| Compound | Case | Method | Remark | Top optical phonon [cm⁻¹] | experimental value |
|---|---|---|---|---|---|
| O3-LiCoO2 | +3.6% strain applied along the [1-100] axis | DFT-PBEsol | without LO-TO splitting | 575 | unstrained LiCoO2 (rhombohedral layered, R-3m): highest zone-centre phonon = 595 cm⁻¹ (Raman spectroscopy) |